Calculated properties

- rock-salt TiC (space group Fm-3m), at 2 GPa: GFN1-xTB (tight binding) mean atomic volume 9.7 A^3/atom; vs lab value: TiC (Fm-3m) at ambient pressure: volume = 10.13 Å³/atom (diffraction)
- MoFeCuIn (space group P4mm, No. 99): PET-OMat-S (machine-learned potential) mean atomic volume 15.0 A^3/atom
- FeCo9 (space group P-6m2, No. 187): SevenNet-0 (machine-learned potential) mean atomic volume 10.9 A^3/atom
- PtAg2Au3 (space group P4mm, No. 99): EAM (force field) mean atomic volume 16.5 A^3/atom
- MgZnO2 (space group P3m1, No. 156), P3m1 chemical order, 25% hetero-pairs: rigid-ion Morse (force field) mean atomic volume 11.8 A^3/atom
- HfZr5N6 (space group Pmmm, No. 47): PET-OMat-S (machine-learned potential) mean atomic volume 12.1 A^3/atom
- GaAlAs2 (space group P3m1, No. 156), under 0.5 GPa: GFN1-xTB (tight binding) mean atomic volume 22.6 A^3/atom
- Ta2Nb2V3N7 (space group C2/m, No. 12), (001) biaxial strain, ε = -1.2%: DFT (PBEsol) mean atomic volume 9.6 A^3/atom